First-principles data

compound & symmetry & system & measured & method & remark & result \\
\hline
tetragonal CsPb2Br5 & - & - & - & MS2 & - & isotropic modulus of rigidity 8.69 GPa; tensile modulus (isotropic) 21.8 GPa; aggregate Poisson's ratio 0.251; elastic stiffness coefficient c11 32.8 GPa; elastic stiffness coefficient c12 19.1 GPa; elastic stiffness coefficient c13 7.8 GPa \\
eulytine (Bi4Si3O12) & - & - & refractive index = 2.05 (at 589 nm) & r2SCAN & of the electrons alone, at long wavelengths & index of refraction (n) 1.98; optical birefringence 0.000 \\
monoclinic barium neodymium titanium oxide BaNd2Ti3O10 & P21/m, #11 & - & - & HSE06+D3 & it relaxed far from the starting structure; 4f levels left out & computed energy band gap 4.0 eV \\
spinel CdIn2O4 & Fd-3m, #227 & - & a = 9.165 Å (spinel) & r²SCAN+D3 & - & unit-cell parameter a 9.175 Å \\
orthorhombic Sm4GaSbS9 & Aea2, #41 & on the r2SCAN structure & optical gap = 2.23 eV (orthorhombic) & G0W0 from HSE06 & 4f levels left out & computed energy band gap 3.7 eV \\
barite-type SrSO4 & - & - & - & r2SCAN & - & cohesive energy per atom 5.11 eV/atom \\
KCu4AsS4 & P21 & on the r2SCAN structure & - & PBE0 & - & computed energy band gap 2.9 eV \\
YbIn3 & Pm-3m & - & a = 4.611 Å (diffraction) & BEEF-vdW & - & unit-cell parameter a 4.717 Å \\
ThMn12-type TiBe12 & - & - & - & r²SCAN+D4 & - & formation enthalpy -0.2 eV/atom \\
LaPO4 & P21/c & - & bulk modulus = 99 GPa (monazite) & r2SCAN & - & compression modulus 116 GPa \\
orthorhombic Ba2InSbSe5 & Cmc21, #36 & - & a = 4.305, b = 18.968, c = 13.034 Å (153 K, X-ray diffraction, on the paper's own axes) & PBEsol & - & unit-cell parameter a 4.276 Å; b lattice parameter 18.880 Å; unit-cell parameter c 12.995 Å \\
α-SnSe & - & - & - & HSEsol & - & elastic stiffness coefficient c33 39.7 GPa; elastic stiffness coefficient c44 41.1 GPa; elastic stiffness coefficient c66 21.4 GPa \\
zircon-type NdVO4 & - & on the r2SCAN structure & band gap = 3.72 eV (zircon, single crystal, optical absorption) & r²SCAN with independent particles and HSE06's gap, where absorption reaches 1 per μm & 4f levels left out & computed optical bandgap 4.82 eV \\
1T-PtS2 & - & - & PtS2 (P-3m1): highest zone-centre phonon = 343 cm⁻¹ (film, Raman) & r²SCAN+D4 & without LO-TO splitting & highest phonon wavenumber at q = 0 (without LO–TO splitting) 344 cm^-1 \\
monoclinic NaAsS2 & P21/c, #14 & on the r2SCAN structure & band gap = 2.23 eV & mBJ & - & computed energy band gap 1.9 eV \\
bcc Nb & - & - & bulk modulus = 170.3 GPa (bcc, polycrystal, 298 K) & optB88-vdW & - & compression modulus 174 GPa \\
tetragonal sodium aluminum fluoride Na5Al3F14 & P4/mnc, #128 & - & - & HSE06+D3 & - & computed direct gap E_g^dir 9.28 eV \\
zinc-blende GaSb & - & on the r2SCAN+rVV10 structure & band gap = 0.73 eV (zinc blende, 300 K, direct) & CAM-B3LYP & - & computed energy band gap 2.9 eV \\
pyrite-type MnS2 & - & - & a = 6.1 Å (cubic) & vdW-DF3-opt2 & - & unit-cell parameter a 5.493 Å \\
ZrIr & Pm-3m & - & - & r²SCAN+D3 & - & formation enthalpy -0.8 eV/atom \\
SrFe2As2 & I4/mmm & - & - & BEEF-vdW & - & formation enthalpy -0.5 eV/atom \\
rhombohedral barium vanadium oxide Ba3V2O8 & R-3m, #166 & - & a = 5.773, c = 21.339 Å (diffraction) & optB86b-vdW & - & unit-cell parameter a 5.765 Å; unit-cell parameter c 21.321 Å \\
zinc-blende GaN & F-43m & - & GaN (P63mc): volume = 11.52 Å³/atom (diffraction) & revPBE & - & mean atomic volume 12 Å3/atom \\
monoclinic ZnB12O14(OH)10 & P21/c, #14 & on the r2SCAN+rVV10 structure & - & an optimally tuned hybrid with spin-orbit coupling & - & computed direct gap E_g^dir 10.29 eV \\